Computed values

In experiments on Ta (Im-3m), the bulk modulus is 192 GPa (bcc, Vinet fit, Ar pressure medium, high-pressure XRD). At the vdW-DF-cx level, bcc Ta shows a K_0 of 211 GPa.
According to PET-MAD-S 1.6 (machine-learned potential), Li2SbPO6 (R-3, rhombohedral) has a K_0 of 190 GPa.
Experiment gives NbAs (tetragonal, I41md) a bulk modulus of 179.6 GPa (powder, 300 K, high-pressure XRD). According to DFT (PBE), NbAs (I41md, tetragonal) (on the lattice of NbP) has a K_0 of 246 GPa.
At the EAM (force field) level, Ni3Au (R-3m, rhombohedral) shows a K_0 of 132 GPa.